First-principles data

Task: estimate the DFT (LDA) result for SnGe5S2Te4 (Cm) (+2% uniaxial strain along [100]).
Answer: calculated VBM–CBM gap 0.32 eV

Q: What does revTPSS give for tetragonal Ru1 Zn1 Zr2 (P4/mmm)?
A: The N(E) within ~0.2 eV of EF is 0.460 states/eV per atom.

Q: What does DFT-HSE06 give for cubic Ag1 Al2 Ni1 (Fm-3m)?
A: The average volume per atom is 13.9 A^3/atom.

Q: What does r2SCAN+D3(BJ)-ATM give for Hg2Zn2Se3S (C2)?
A: The direction-averaged hole mass mh (harmonic mean) is 0.158 m_e and the excess enthalpy over a mechanical mixture of I-42d HgZnS₂ and I-42d HgZnSe₂ is 2.956 meV/atom.

Task: estimate the DFT-PBEsol result for rhombohedral Bi2 Ca1 Li4 (R-3m).
Answer: θD from elastic constants 256.5 K

Task: estimate the MACE-MPA-0+D3(BJ) (machine-learned potential) result for trigonal Ga2 Mg2 S3 Te2 (P-3m1).
Answer: frequency of the lowest Γ-point optical mode (negative values denote imaginary frequencies) 28.43 cm⁻¹

Task: estimate the DFT (LDA) result for calcite-type ZnCO₃ (under an applied pressure of 3 GPa).
Answer: calculated VBM–CBM gap 3.63 eV

Q: What does MACE-MPA-0 (machine-learned potential) give for trigonal In3 Ir2 (P-3m1)?
A: The G_Hill is 47.22 GPa, the VRH Young's modulus is 125.1 GPa, the stiffness matrix element C11 is 172.6 GPa, the stiffness matrix element C12 is 89.10 GPa, the stiffness matrix element C13 is 83.44 GPa and the stiffness matrix element C33 is 217.3 GPa.

Task: estimate the RS-DDH result for rhombohedral S1 Te1 W1 (R3m).
Answer: calculated VBM–CBM gap 0.99 eV

Q: What does DFT-r2SCAN give for BiGaS3 (P21/m) (remark: doubtful: two programs disagree under PBEsol)?
A: The average distance from the Ga site to its 6 nearest neighbors is 2.604 Å.

Task: estimate the DFT-r2SCAN result for rhombohedral Mg2 Pb2 S3 Se1 (R-3m) (at the lattice parameters of Pb₂Cd₂S₃Se).
Answer: calculated VBM–CBM gap 0.98 eV

Q: What does B1WC give for tetragonal Li3 Sb1 Se4 (I-42m)?
A: The calculated min. direct gap is 2.496 eV.

Q: What does GFN1-xTB (tight binding) give for Bi3AsSe6 (R3m)?
A: The average volume per atom is 24.7 A^3/atom.

Q: What does rVV10 give for ZnSc2GeO6 (P-3m1)?
A: The calculated VBM–CBM gap is 0.00 eV.

Q: What does optB88-vdW give for trigonal Hf3 Pt2 S1 Se9 (P3m1) (+1% axial strain in the [1-100] direction)?
A: The calculated min. direct gap is 0.880 eV.

Q: What does DFT-PBEsol give for rhombohedral Al1 H3 Na3 Sb3 Sc2 (R3) (remark: doubtful)?
A: The average high-frequency dielectric constant is 11.56 and the n_avg (long-wavelength limit, mean over directions) is 3.401.

Task: estimate the DFT-HSE06 result for tetragonal Ca1 Ga3 La2 (P4/mmm) (-2.4% axial strain in the [001] direction).
Answer: N(E) within ~0.2 eV of EF 0.506 states/eV per atom

Task: estimate the DFT-PBEsol result for MnLi5 (Cmmm) (on the lattice of MnPt5) (remark: without LO-TO splitting).
Answer: maximum zone-center phonon frequency (no LO-TO splitting) 464 cm⁻¹

Task: estimate the LDA (VWN) result for Nb5Mo (Cmmm).
Answer: N(E) within ~0.2 eV of EF 1.267 states/eV per atom

Task: estimate the DFT-HSE06 result for Hf2CuAl (Amm2).
Answer: formation energy from the elements -0.24 eV/atom

Q: What does DFT-r2SCAN give for monoclinic Hf2 N4 Zr1 (C2/m) (remark: doubtful)?
A: The average high-frequency dielectric constant is 8.816 and the n_avg (long-wavelength limit, mean over directions) is 2.969.

Q: What does DFT-PBEsol give for cubic In1 Li1 Nb1 Rh1 (F-43m)?
A: The calculated VBM–CBM gap is 0.56 eV.

Task: estimate the DFT-r2SCAN result for cubic Hf1 Ni1 Pt1 Zn1 (F-43m) ((111)-plane biaxial strain: +2%, cell clamped out of plane).
Answer: mean nearest-neighbor separation 2.677 Å, shortest Ni–neighbor distance in the first coordination shell 2.650 Å and longest center-to-vertex distance in the Ni coordination polyhedron 2.757 Å

Task: estimate the DFT-PBEsol result for tetragonal Al2 O6 Sr3 (I4/mmm).
Answer: θD from elastic constants 552.3 K

Q: What does MGGAC give for trigonal Ga1 P1 Se1 Si1 (P3m1)?
A: The electron effective mass m* is 0.45 m_e.

Q: What does PET-OMat-S (machine-learned potential) give for tetragonal Co4 Zn1 (I4/m) (under an applied pressure of 4 GPa)?
A: The frequency of the lowest Γ-point optical mode (negative values denote imaginary frequencies) is 175.7 cm⁻¹.

Q: What does DFT-PBEsol give for zinc-blende ZnS (F-43m)?
A: The average volume per atom is 19.2 A^3/atom.
Experiment gives it a volume of 19.84 Å³/atom (diffraction).

Q: What does DFT-PBEsol give for rhombohedral Mg2 S2 Se3 Zn3 (R3m)?
A: The direction-averaged hole mass mh (harmonic mean) is 0.372 m_e.

Task: estimate the AM05 result for NiCu3 (Pmmm).
Answer: N(E) within ~0.2 eV of EF 0.540 states/eV per atom, average vF 4.516 10⁵ m/s and total energy with respect to the I4/mmm structure 1.35 meV/atom

Task: estimate the HISS+SOC result for cubic Ir7 Ti1 (Fm-3m).
Answer: average volume per atom 13.9 A^3/atom

Task: estimate the DFT-PBEsol result for tetragonal Hf1 N2 O1 Ti1 (I4mm).
Answer: calculated VBM–CBM gap 0.95 eV

Q: What does PET-OMat-S (machine-learned potential) give for Cu3Y3SeS5 (P31m) (remark: without LO-TO splitting)?
A: The maximum zone-center phonon frequency (no LO-TO splitting) is 324 cm⁻¹.